We ran HSE on a neutral cadmium vacancy defect (site 3 of 3) in orthorhombic ordered Cd₀.₃₇₅Zn₀.₆₂₅Se [Pmm2] (32-atom host supercell) and found that its computed widest gap near the Fermi level is 1.817 eV and its computed gap between filled and empty levels is 0.000 eV.
We ran HSE on VNbO4 [Pmma] (remark: doubtful) and found that its computed widest gap near the Fermi level is 1.293 eV.
We ran rVV10 on Hg substituting for Ga (site 2 of 4) in Ga2SeS [P-6m2] (1 in 24) and found that its computed widest gap near the Fermi level is 0.231 eV and its computed gap between filled and empty levels is 0.000 eV.
When a neutral nitrogen vacancy defect (next to 3 Ca and 3 Ta) in monoclinic CaMgTaN₃ [P2₁/m] (24-atom host supercell) is calculated with AK13, the computed widest gap near the Fermi level is 0.763 eV and the computed gap between filled and empty levels is 0.000 eV.
When Si substituting for B in Al2BAs3 [I-4m2] (1 in 5) is calculated with HSE, the computed widest gap near the Fermi level is 1.268 eV and the computed gap between filled and empty levels is 0.000 eV.
We ran HSEsol on a neutral yttrium vacancy defect in a sheet of YBr₃ (32-atom host supercell) and found that its computed widest gap near the Fermi level is 2.803 eV, its computed gap between filled and empty levels is 2.113 eV, its net spin moment of the cell is 3 μB and its largest spin moment on one atom is 0.432 μB.
We ran r²SCAN on platinum substituting for silicon in thortveitite-type Y₂Si₂O₇ (substitution level 1/6) (remark: doubtful) and found that its computed widest gap near the Fermi level is 1.492 eV.
When orthorhombic GeClBr [Pmn2₁] is calculated with DSH, the computed widest gap near the Fermi level is 3.360 eV and the computed gap between filled and empty levels is 3.360 eV.
Experiment gives Cu2WO4 (P1) a band gap of 1.97 eV (powder, diffuse reflectance). We ran mBJ on Cu2WO4 [P-1] and found that its computed widest gap near the Fermi level is 1.114 eV and its computed gap between filled and empty levels is 1.114 eV.
When a neutral selenium vacancy defect (next to 2 Cd and 2 Zn) in orthorhombic ordered Cd₀.₇₅Zn₀.₂₅S₀.₂₅Se₀.₇₅ [Amm2] (32-atom host supercell) is calculated with GGA-PBEsol, the computed widest gap near the Fermi level is 1.019 eV and the computed gap between filled and empty levels is 1.019 eV.
When a neutral O vacancy (site 2 of 2) in SrCaTi2O6 [I-42m] (40-atom cell) is calculated with r²SCAN (remark: doubtful: the moment doesn't fit the electron count, so bands are partly filled on this k-mesh), the computed widest gap near the Fermi level is 2.394 eV and the computed gap between filled and empty levels is 0.000 eV.
When rhombohedral NaSr₃TaO₆ [R3̄c] is calculated with vdW-DF2, the computed widest gap near the Fermi level is 3.897 eV and the computed gap between filled and empty levels is 3.897 eV.
We ran HSE on a neutral S vacancy in Cd2OS [Pnma] (32-atom cell) and found that its computed widest gap near the Fermi level is 0.796 eV and its computed gap between filled and empty levels is 0.796 eV.
We ran r2SCAN+D4 on aluminum substituting for beryllium in orthorhombic BeZn₂S₃ [Imm2] (substitution level 1/5) and found that its computed widest gap near the Fermi level is 3.358 eV and its computed gap between filled and empty levels is 0.000 eV.
We ran PBEsol0+SOC on a neutral P-on-As antisite in Al6P2AsSb3 [P3m1] (48-atom cell) and found that its computed widest gap near the Fermi level is 1.277 eV and its computed gap between filled and empty levels is 1.277 eV.
When barium substituting for strontium in cubic Sr₂AlNbO₆ [Fm3̄m] (substitution level 1/8) is calculated with LDA, the computed widest gap near the Fermi level is 3.036 eV and the computed gap between filled and empty levels is 3.036 eV.
In the lab, LaLuO3 (Pnma) shows an optical gap of 5.6 eV (at an unstated temperature, on a single crystal). When Hf substituting for La in LaLuO3 [Pnma] (1 in 8) is calculated with DD-RSH-CAM, the computed widest gap near the Fermi level is 5.524 eV, the computed gap between filled and empty levels is 1.359 eV, the net spin moment of the cell is 1 μB and the largest spin moment on one atom is 0.191 μB.
When orthorhombic ordered YSc₂.₅Ga₀.₅N₄ [C222] is calculated with WC, the computed widest gap near the Fermi level is 0.292 eV and the computed gap between filled and empty levels is 0.292 eV.
When a neutral fluorine vacancy defect (site 2 of 3) in orthorhombic ordered Rb₀.₈K₀.₂F [Immm] (30-atom host supercell) is calculated with sX-LDA (remark: doubtful: a hybrid seldom loses a moment, so this one has probably kept a false state from its start), the computed widest gap near the Fermi level is 6.720 eV, the computed gap between filled and empty levels is 0.000 eV, the net spin moment of the cell is 0.000 μB and the largest spin moment on one atom is 0.000 μB.
We ran r²SCAN on silicon substituting for aluminum in tetragonal Ga₂AlNP₂ [I4̄m2] (substitution level 1/5) and found that its computed widest gap near the Fermi level is 0.944 eV and its computed gap between filled and empty levels is 0.000 eV.
When a neutral sulfur vacancy defect (site 3 of 3) in triclinic ordered W₀.₇₅Mo₀.₂₅S₀.₇₅Te₁.₂₅ [P1] (24-atom host supercell) is calculated with HSE, the computed widest gap near the Fermi level is 0.474 eV and the computed gap between filled and empty levels is 0.474 eV.
Experiment gives undoped HgS (cinnabar (alpha), P3121) a band gap of 2.1 eV (direct). We ran HSE on iridium substituting for mercury in α-HgS (substitution level 1/12) and found that its computed widest gap near the Fermi level is 1.255 eV, its computed gap between filled and empty levels is 1.255 eV, its net spin moment of the cell is 1 μB and its largest spin moment on one atom is 0.585 μB.
When M-type LuTaO₄ is calculated with LC-ωPBE, the computed widest gap near the Fermi level is 11.38 eV and the computed gap between filled and empty levels is 11.38 eV.
We ran HSE12 on Mg2Pb3S5 [C2/m] and found that its computed widest gap near the Fermi level is 0.866 eV and its computed gap between filled and empty levels is 0.866 eV.